compound & symmetry & system & functional & remark & result & experiment \\
\hline
Ca3CdO4 & I4/mmm & - & HSE06 hybrid DFT & - & smallest HSE06 direct gap between the first and second conduction bands near the band edge (up to 5 eV) 2.09 eV & - \\
HoIr2P2 & P-3m1, #164 & - & r2SCAN meta-GGA & 4f moments left out & magnetization M 0.00 μ_B/atom & - \\
YPd2Sn & Fm-3m & - & r2SCAN meta-GGA & - & average volume per atom 19.2 Å3/atom & volume 18.96 Å³/atom (diffraction) \\
Ir7Ni2Rh3Ta4(112) & P-4m2, #115 & ISPIN = 1 & r2SCAN meta-GGA & - & surface energy 3.01 J/m^2 & - \\
Hg2Ni & I4/mmm, #139 & - & r2SCAN meta-GGA & - & magnetization M 0.00 μ_B/atom & - \\
Na3Pd13Si2 & P4/mmm & interstitial H & r2SCAN meta-GGA & - & E_bind (single H interstitial) 0.61 eV; ΔV on adding one H atom 2.1 Å^3; net cell magnetic moment change ΔM for one added H atom -0.76 μ_B & - \\
Cu3TaTe4 & P-43m & - & HSE06 hybrid DFT & - & calculated E_gap 1.86 eV & - \\
Na3O8ScV2 & Pnnm, #58 & Va_O⁰ defect, O-rich conditions & r2SCAN meta-GGA & - & defect formation energy 4.86 eV & - \\
NiPt & P-3m1, #164 & - & r2SCAN meta-GGA & - & bulk modulus 227 GPa & - \\
disilicon dinitride oxide(010) & Pbcn, #60 & - & r2SCAN meta-GGA & - & surface energy 2.27 J/m^2 & - \\
Lu2Bi2Hf3O12 & P-1 & - & r2SCAN meta-GGA & - & magnetization M 0.00 μ_B/atom & - \\
N4Sc3Zr & Cmmm, #65 & - & r2SCAN meta-GGA & - & G-modulus 175 GPa; elastic modulus 417 GPa & - \\
Ga3Te6Y(3-1-21) & P-31c, #163 & - & r²SCAN+rVV10 & - & surface energy 0.32 J/m^2 & - \\
CaHgO2 & R-3m & - & r²SCAN+rVV10 & - & magnetization M 0.00 μ_B/atom & - \\
α-Hg2O7Te2 & - & - & r2SCAN meta-GGA & - & bulk modulus 88 GPa & - \\
monoclinic Gd2MoO6 & - & - & HSE06 hybrid DFT & - & calculated minimum vertical gap between the valence and conduction bands 3.46 eV & band gap 3.28 eV (powder, absorption edge from reflection spectrum) \\
As2RbSn2 & R-3m, #166 & - & r²SCAN+rVV10 & - & theoretical density 5.40 g/cm^3; ΔE vs. competing phases 19 meV per atom; cohesive energy per atom 3.14 eV per atom; N(EF) 0.35 per eV per atom & - \\
bismuth pyrotitanate & P41212, #92 & - & HSE06 hybrid DFT & - & calculated minimum vertical gap between the valence and conduction bands 3.83 eV; calculated fundamental gap including spin–orbit effects 3.41 eV & Bi2Ti2O7 (Fd-3m): band gap 3.0 eV; Bi2Ti2O7 (pyrochlore, Fd-3m): band gap 2.8 eV (approximate) \\
CaSn3 & R-3m, #166 & - & r2SCAN meta-GGA & - & theoretical density 5.18 g/cm^3; ΔE vs. competing phases 67 meV per atom; N(EF) 0.12 per eV per atom & CaSn3 (Pm-3m): density 6.01 g/cm³ (273 K) \\
Au9C16PdPt2Ta8Ti12 & P-3m1, #164 & - & r2SCAN meta-GGA & - & formation enthalpy -0.73 eV per atom & - \\
Cu2PdGeO4 & C2/m & (40-1) surface & r2SCAN meta-GGA & - & surface energy 1.02 J/m^2 & - \\
La3S7Ta & P63, #173 & Ca_La defect & the study of a defect (r²SCAN, against HSE06's band edges, with one trapped carrier's self-interaction removed) & - & defect formation energy E_f (EF at midgap, most favorable chemical potentials) 0.84 eV & - \\
LiSr3VO6 & R-3c & - & DFT (PBEsol) & - & formation enthalpy -2.72 eV per atom & - \\
Bi3InZr5(0001) & P63/mcm, #193 & - & r2SCAN meta-GGA & - & WF 3.51 eV & - \\
AgAl3As2Te2 & P-4m2, #115 & - & the study of doping limits (r²SCAN+rVV10, against HSE06's band edges) & - & CBM energy minus n-type Fermi-level pinning energy 1.03 eV; p-type doping limit relative to the valence band maximum -0.26 eV & - \\
CuMn5Sb3 & P4/nmm, #129 & - & r2SCAN meta-GGA & the magnetic order is undecided & maximum on-site magnetic moment 4.18 μ_B; saturation magnetization 0.00 T; magnitude of the spin polarisation P at the Fermi energy 0.00 %; min(E_non-FM) − EFM -58 meV per magnetic atom & - \\
titanyl nitrate & C2/c, #15 & - & r²SCAN+U+rVV10 & - & theoretical density 2.34 g/cm^3; ΔE vs. competing phases 41 meV per atom & - \\
La2MgNiO6 & C2/m & - & r²SCAN+U & - & average volume per atom 11.4 Å3/atom & - \\
niobium pentoxide(001) & Pmmn, #59 & - & r²SCAN+rVV10 & - & surface energy 0.80 J/m^2 & - \\
CuInSSe2Zr & P-3m1, #164 & - & r²SCAN+rVV10 & - & bulk modulus 39 GPa & - \\
B4O12Th3 & I-43d, #220 & - & r2SCAN meta-GGA & - & bulk modulus 98 GPa & - \\
ScWN3 & R3c & - & G0W0 from r²SCAN (with r²SCAN's spin-orbit coupling added) & - & minimum vertical band gap from one-shot GW with spin-orbit coupling 2.23 eV; calculated Eg,dir − Eg (G0W0+SOC) 0.03 eV & - \\